Mg₁₆PS₁₅ (space group Fmm2, #42) by r2SCANh (remark: the magnetic order is undecided) => largest atomic moment 0.40 μB, magnetisation 0.02 T, lead of parallel spins over the best other order 0.0 meV per magnetic atom
Zr₂Co₁₂P₇ (space group P6̄, #174) by r2SCAN meta-GGA => largest atomic moment 1.26 μB, magnetisation 0.36 T, size of the spin polarisation at Fermi level 31 %, lead of parallel spins over the best other order 29 meV per magnetic atom
CoGa₇Si₈O₂₈ (space group P1, #1) by r2SCAN meta-GGA => shear modulus 70 GPa, Young's modulus 177 GPa
Pt₃Bi₄Te₂ (space group P31m, #157) by GGA-PBEsol => energy of formation -0.29 eV/atom
LiLaSb (space group P4/nmm) by r2SCAN+rVV10 => net moment 0.00 μB/atom
Sc₃SnO (space group P4/mbm, #127) by r2SCAN meta-GGA => net moment 0.00 μB/atom
Dy5Si2BO13 (space group Pm) by the study of doping limits (r2SCAN, against HSE06's band edges) => n-type doping limit below the conduction-band bottom 2.40 eV, p-type doping limit above the valence-band top 2.09 eV
ZrP₄O₁₂ (space group Pbcn, #60) by r2SCAN meta-GGA => elongation of the equilibrium shape 1.107, flatness of the equilibrium shape 1.19, mean surface energy of the equilibrium shape 0.78 J/m², formation energy of a 5 nm particle -2.466 eV per atom
Gd₃InO₆ (space group Ia3̄, #206), ion: O, by: vacancy, directions: 1 by r2SCAN (on a learned potential's structures, which DFT didn't relax again where its forces were small, with any size correction from that potential's own relaxations) (remark: here with no correction for the supercell's size) => migration barrier for O by vacancies along the easiest path 0.83 eV
ErAgPb (space group P6̄2m, #189), (112̄1) facet by r2SCAN meta-GGA => adsorption energy of OH by r2SCAN -2.67 eV
chalcopyrite ZnSiP2 (space group I-42d) by r2SCAN meta-GGA => energy of formation -0.40 eV/atom; vs experimental value: formation enthalpy -0.321 eV/atom
Sc2ZnN (space group Cmcm) by r2SCAN+rVV10 => shear modulus 59 GPa, Young's modulus 153 GPa
Hf₃Ta₂Ge₃ (space group P6₃/mcm, #193) by r2SCAN meta-GGA => shear modulus 69 GPa, Young's modulus 182 GPa
MgSn(BO3)2 (space group R-3), (10-17) surface by r2SCAN+rVV10 => surface energy 1.34 J/m2
B2 PdCu, (100) facet by r2SCAN meta-GGA => surface energy 1.90 J/m2
BaMg₂O₃ (space group C2/m, #12) by r2SCAN meta-GGA => net moment 0.00 μB/atom
AlGeSe₃ (space group P3̄1m, #162) by DD-r2SCANH with spin-orbit coupling => excess of the least direct gap over the band gap by DD-r2SCANH 0.33 eV
wurtzite cadmium telluride by HSE06+D3 => theoretical band gap 1.72 eV; vs experimental value: CdTe (P63mc): band gap 1.47 eV (film, UV-Vis absorption)
OsO2 (space group P42/mnm) by r2SCAN meta-GGA => energy of formation -1.05 eV/atom; vs experimental value: formation enthalpy -294.7 kJ/mol (298 K, Kubaschewski thermochemical tables)
Mg5Rh3 (space group I4/mmm) by r2SCAN+rVV10 => net moment 0.00 μB/atom
ZrPd₆Cu (space group P4/mmm, #123) by r2SCAN meta-GGA => bulk modulus 179 GPa
cuprite (cuprous oxide) by r2SCAN meta-GGA => density 6.21 g/cm³, cohesive energy 4.03 eV/atom; vs experimental value: density 6.14 g/cm³ (298 K), cohesive energy 1094.4 kJ/mol, or 3.7809 eV per atom (298.15 K, atomisation enthalpy at 298 K)
ordered Ge₀.₃₁₂₅Si₀.₆₈₇₅ (space group P1, #1) by HSE06 hybrid DFT => theoretical band gap 1.08 eV
Mg5Ta3N8 (space group R-3m) by r2SCAN+rVV10 => density 7.83 g/cm³, energy above competing phases 36 meV/atom, cohesive energy 5.89 eV/atom, states at Fermi level 0.15 per eV per atom